DFT results

formula; space group; case; functional; remark; result; experimental value
Ti₃Ru₃AsP₂; P3, #143; spin-orbit: if heavy; r2SCAN meta-GGA; -; "logarithmic average phonon frequency ω_log in r2SCAN, including any spin-orbit correction 14.1 meV; intrinsic London penetration depth from r²SCAN, with any correction for spin-orbit coupling 157 nm; clean-limit coherence length (r2SCAN, with any SOC correction) 2 nm; superconducting gap variation across the Fermi surface (r2SCAN, SOC-corrected where applicable) 25 %; r2SCAN λ⟨ω²⟩ with spin-orbit correction where applied 666 meV²"; -
Sc₄Ga₄Ti₇GeNb₄Sb₄O₄₈(110) surface; Cm, #8; -; r2SCAN meta-GGA; -; surface energy γ 1.09 J/m²; -
BaPb₂F₆; P6̄2m, #189; -; r2SCAN+rVV10; -; volume 16.1 Å³ per atom; -
Mg₃Cd₅SbN; P4mm, #99; wavelength: 800, thickness: 10; r2SCAN, for the best-conducting or the mean polarisation; -; lowest plasmon energy (best-conducting or mean polarization) 11.72 eV; -
BiZn₂AlTe₂; P3m1, #156; -; G₀W₀@r2SCAN (with r2SCAN's spin-orbit coupling added); -; "calculated spin-orbit-corrected G0W0 minimum direct gap 0.83 eV; smallest vertical gap minus band gap by single-shot GW including spin-orbit effects 0.00 eV"; -
AgSbTe₃; R3m, #160; -; r2SCAN+D4; -; "calculated density 7.20 g/cm^3; formation energy ΔE_cp relative to the most competing phases 64 meV/atom; density of states at the Fermi level 0.66 per eV per atom"; -
BeGa₄S₇; C2, #5; -; DD-RSH-CAM with spin-orbit coupling; -; calculated energy band gap 3.86 eV; -
ZnGaPS; Pmm2; -; HSE06 hybrid DFT; -; minimum direct CB1–CB2 splitting near the CBM (HSE06, up to 5 eV) 2.51 eV; -
In₂SeS₂; I4₁md, #109; -; Boltzmann equation in r2SCAN+rVV10; -; "max-to-min anisotropy ratio of the phonon thermal conductivity at 300 K from r²SCAN BTE calculations 1.14; minimum principal component of κ_ph(300 K) from the BTE at the r²SCAN level 1.28 W/mK; average frequency-normalised phonon broadening at 300 K from r2SCAN including dispersion interactions 2.7 %; average lattice thermal conductivity at 300 K from the Boltzmann transport equation with r2SCAN 1.39 W/mK"; -
LuSc₂Se₆; P3̄m1, #164; -; r2SCAN+rVV10; -; reflectivity difference ΔR between polarisations at λ = 555 nm 21 points; -
Cs₃TaNb₂O₆F₆; Pc, #7; -; r2SCAN meta-GGA; without LO-TO splitting; highest phonon wavenumber at q = 0 (without LO–TO splitting) 937 cm⁻¹; -
BaZnSi; P4/nmm, #129; -; rev-vdW-DF2; -; volume 25.1 Å³ per atom; BaZnSi (P63/mmc): volume = 26.90 Å³/atom (diffraction)